First-principles data

## magnesium zirconate (MgZrO3) (#155)
r²SCAN results
remark: doubtful: two programs disagree under PBEsol
unit-cell parameter c: 15.34 angstrom

## scheelite-type zirconium germanate, (100) in-plane biaxial strain of -0.8%
HSE06 results
unit-cell parameter c: 10.47 angstrom
ρ: 6.127 g/cm^3
avg. NN distance rNN: 1.827 angstrom
shortest O–neighbor distance in the first coordination shell: 1.764 angstrom
maximum first-shell O–neighbour separation r_max: 1.766 angstrom
εzz (z normal to the (100) plane): 0.621 %
measured: unstrained ZrGeO4 (scheelite type, I41/a): a = 4.87, c = 10.57 Å

## SrBi2HfO6 (#146), under 4 GPa pressure
r²SCAN results
remark: doubtful: two programs disagree under PBEsol
unit-cell parameter c: 14.57 angstrom

## YScInN3 (P3m1), -0.75% biaxial strain in the (10-10) plane
r²SCAN results
unit-cell parameter c: 7.959 angstrom
ρ: 6.297 g/cm^3
avg. NN distance rNN: 2.309 angstrom
shortest In–neighbor distance in the first coordination shell: 2.323 angstrom
maximum first-shell In–neighbour separation r_max: 2.377 angstrom
εzz (z normal to the (10-10) plane): 0.460 %

## GaBAs2 (#160), (10-10) in-plane biaxial strain of +0.5%
r²SCAN results
unit-cell parameter c: 18.49 angstrom
ρ: 5.231 g/cm^3
avg. NN distance rNN: 2.183 angstrom
shortest B–neighbor distance in the first coordination shell: 2.076 angstrom
maximum first-shell B–neighbour separation r_max: 2.240 angstrom
εzz (z normal to the (10-10) plane): -0.240 %

## aluminum phosphide (AlP) (#136), (100) in-plane biaxial strain of +0.5%
r²SCAN results
unit-cell parameter c: 3.913 angstrom
ρ: 2.236 g/cm^3
avg. NN distance rNN: 2.358 angstrom
shortest Al–neighbor distance in the first coordination shell: 2.358 angstrom
maximum first-shell Al–neighbour separation r_max: 2.390 angstrom
εzz (z normal to the (100) plane): -0.547 %
measured: unstrained AlP (F-43m): density 2.42 g/cm³

## L10 NbIr, uniaxial [100] strain of -1%
r²SCAN results
unit-cell parameter c: 3.884 angstrom
ρ: 15.01 g/cm^3
avg. NN distance rNN: 2.798 angstrom
shortest Ir–neighbor distance in the first coordination shell: 2.798 angstrom
maximum first-shell Ir–neighbour separation r_max: 2.867 angstrom
strain averaged over the two transverse directions: 0.258 %
measured: unstrained NbIr (L1_0, P4/mmm): density 15.2 g/cm³; unstrained NbIr (P4/mmm): a = 2.85, c = 3.861 Å (diffraction)

## InMoO4F (C2/m)
r²SCAN results
remark: doubtful: two programs disagree under PBEsol
unit-cell parameter c: 8.328 angstrom

## ordered Hg0.2Zn0.8Se0.4Te0.6 (#160), uniaxial [11-20] strain of +1.2%
r²SCAN results
unit-cell parameter c: 52.40 angstrom
ρ: 6.028 g/cm^3
avg. NN distance rNN: 2.579 angstrom
shortest Se–neighbor distance in the first coordination shell: 2.461 angstrom
maximum first-shell Se–neighbour separation r_max: 2.643 angstrom
strain averaged over the two transverse directions: -0.352 %

## ordered K0.5Rb1.5PtH2 (#115), uniaxial [100] strain of -1.6%
r²SCAN results
unit-cell parameter c: 8.059 angstrom
ρ: 4.421 g/cm^3
avg. NN distance rNN: 2.126 angstrom
shortest H–neighbor distance in the first coordination shell: 1.656 angstrom
maximum first-shell H–neighbour separation r_max: 1.657 angstrom
strain averaged over the two transverse directions: 0.512 %

## Sr2Cr2OSe2F2 (I4/mmm), at 12 GPa
r²SCAN results
remark: doubtful: two programs disagree under PBEsol
unit-cell parameter c: 16.93 angstrom

## CsHF (#12)
PBEsol results
remark: doubtful
unit-cell parameter c: 8.511 angstrom
avg. NN distance rNN: 1.986 angstrom

## rubidium oxide (Rb2O) (#194)
PBEsol results
remark: doubtful
unit-cell parameter c: 14.49 angstrom

## Sr2SCl2 (P-3m1)
r²SCAN+D3(BJ) results
remark: doubtful: two programs disagree under rev-vdW-DF2
unit-cell parameter c: 8.270 angstrom

## TlCuAgInCl6 (#146)
r²SCAN results
remark: doubtful: two programs disagree under PBEsol
unit-cell parameter c: 21.68 angstrom

## infinite-layer LaNiO2, (100) in-plane biaxial strain of -2%
PBEsol results
unit-cell parameter c: 3.288 angstrom
ρ: 7.738 g/cm^3
avg. NN distance rNN: 2.072 angstrom
shortest O–neighbor distance in the first coordination shell: 1.902 angstrom
maximum first-shell O–neighbour separation r_max: 1.969 angstrom
εzz (z normal to the (100) plane): 1.445 %
measured: unstrained LaNiO2 (infinite-layer tetragonal, P4/mmm): a = 3.958, c = 3.363 Å (300 K, powder XRD)

## TiAu2 (#139), uniaxial [100] strain of +1.6%
r²SCAN results
unit-cell parameter c: 8.582 angstrom
ρ: 14.50 g/cm^3
avg. NN distance rNN: 2.808 angstrom
shortest Au–neighbor distance in the first coordination shell: 2.808 angstrom
maximum first-shell Au–neighbour separation r_max: 2.880 angstrom
strain averaged over the two transverse directions: -0.811 %
measured: unstrained TiAu2 (I4/mmm): c = 8.514 Å

## Na2HgO2 (#139), uniaxial [100] strain of -1.5%
PBEsol results
unit-cell parameter c: 13.37 angstrom
ρ: 6.058 g/cm^3
avg. NN distance rNN: 2.130 angstrom
shortest Na–neighbor distance in the first coordination shell: 2.340 angstrom
maximum first-shell Na–neighbour separation r_max: 2.418 angstrom
strain averaged over the two transverse directions: 0.248 %
measured: unstrained Na2HgO2 (I4/mmm): a = 3.42, c = 13.32 Å (diffraction)

## Cs2K2OCl2 (I4/mmm)
HSE06 results
remark: doubtful: two programs disagree under PBEsol
unit-cell parameter c: 17.53 angstrom